[hybrid DFT (HSE06)] MoCo (space group R-3m) (remark: not the ground state): theoretical band gap Eg = 0.0 eV
[r²SCAN0] TaNbO5 (space group P4/nmm): theoretical band gap Eg = 5.2 eV
[DD-RSH-CAM] C8H10ClN3O (space group P-1), at 0.5 GPa: theoretical band gap Eg = 5.2 eV
[hybrid DFT (HSE06)] SbTe3 (space group Cmcm): theoretical band gap Eg = 0.0 eV
[HSE06+D3] GaS (space group R-3m), +1.2% uniaxial strain along [11-20]: theoretical band gap Eg = 2.4 eV; vs measured: GaS (3-layer polytype, R-3m): band gap 2.55 eV (film, room-temperature photoluminescence)
[hybrid DFT (HSE06)] NdPd2Ge2 (space group I4/mmm): theoretical band gap Eg = 0.0 eV
[r²SCAN0] MgBeZn4S6 (space group Cm), +2% uniaxial strain along [100]: theoretical band gap Eg = 4.8 eV
[HSE12s] Hf2Ti4NiSb (space group Pm): theoretical band gap Eg = 0.0 eV
[PBEsol+DMFT] isoferroplatinum (FePt3), at 7.5 GPa (remark: not the ground state): theoretical band gap Eg = 0.0 eV
[DFT (PBEsol)] Rb3VTe4 (space group I-43m), on the lattice of K3VTe4: theoretical band gap Eg = 0.6 eV
[HSEsol] Zn3STe2 (space group P3m1), +0.5% uniaxial strain along [1-100]: theoretical band gap Eg = 1.1 eV
[DFT (r2SCAN)] LaScOSe2 (space group P4/nmm): theoretical band gap Eg = 0.3 eV
[hybrid DFT (HSE06)] Cr2Pd3Pt3 (space group Fmmm), no spin: theoretical band gap Eg = 0.0 eV
[LMBJ] ScCl3 (space group P63/m): theoretical band gap Eg = 4.2 eV
[HSE12] ordered In0.8Ga0.2N (space group I-4): theoretical band gap Eg = 1.3 eV; vs measured: In0.8Ga0.2N (alloy, P63mc): band gap 0.98 eV (film, 10 K, photoluminescence)
[rev-vdW-DF2] RuO4 (space group C2/c), +1% biaxial strain in the (001) plane: theoretical band gap Eg = 2.3 eV